Formula	Symmetry	System	Theory	Remark	Result	observed
Hf2TaWS4Se4	C2/m	-	r2SCAN+rVV10	-	mean atomic volume 22 A^3/atom	-
Sc2InGaN4	Amm2	-2.4% strain applied along the [100] axis	DFT-r2SCAN	-	longest N–X distance (X = first-shell neighbor) 2.165 Å; average transverse strain 0.724 %	-
MnAu2	Immm	-	TPSS	doubtful: it includes the strain energy of another functional's geometry	formation energy per atom -0.1 eV/atom	-
Ru5NiAl6	P4/mmm	-	DFT-r2SCAN	-	density of states within about 0.4 eV of the Fermi energy 0.631 states/eV per atom	-
Ca2CN2O	R-3m	-	DFT-r2SCAN	-	direction-averaged hole mass mh (harmonic mean) 1.065 mₑ	-
ordered GaSb0.2As0.8	I-4	-	HISS	-	calculated bandgap energy 1.7 eV	-
K2NbRuO6	P4/mmm	-	DFT (LDA)	-	magnetic moment 0.0 μ_B/atom	-
Na2ScAsS4	P2/m	-	r2SCAN+D3(BJ)-ATM	-	calculated bandgap energy 1.8 eV	-
Sc2ZnAl	Pmma	-	DFT-HSE06	-	calculated bandgap energy 0.0 eV	-
Mg2TiGeO6	R3	-	DFT-HSE06	doubtful: it includes the strain energy of another functional's geometry	excess enthalpy over a mechanical mixture of R-3 MgTiO3 and R-3 MgGeO3 24.89 meV/atom	-
TiCrMo	Imma	-	DFT-PBEsol	-	density of states within about 0.2 eV of the Fermi energy 0.590 states/eV per atom	-
rock-salt ScP	Fm-3m	-	vdW-DF3-opt1	-	density of states within about 0.4 eV of the Fermi energy 0.138 states/eV per atom	-
rutile SnO2	P42/mnm	(100)-plane biaxial strain: -3.6%	PET-OMat-S+D3(BJ) (machine-learned potential)	without LO-TO splitting	maximum zone-center phonon frequency (no LO-TO splitting) 743 cm-1	unstrained SnO2 (rutile (cassiterite), P42/mnm): highest zone-centre phonon = 773 cm⁻¹ (Raman)
TaPt2S3Se3	Cm	-	rev-vdW-DF2	doubtful: it includes the strain energy of another functional's geometry	formation energy per atom -0.6 eV/atom	-
AlSe	Fm-3m	same cell size and shape as InSe	DFT-r2SCAN	-	density of states within about 0.2 eV of the Fermi energy 0.526 states/eV per atom; average electron speed at the Fermi level 7.558 10⁵ m/s	-
ordered Mg0.25Hg0.75Te	P3m1	-	DFT-PBEsol	-	formation energy per atom -0.3 eV/atom	-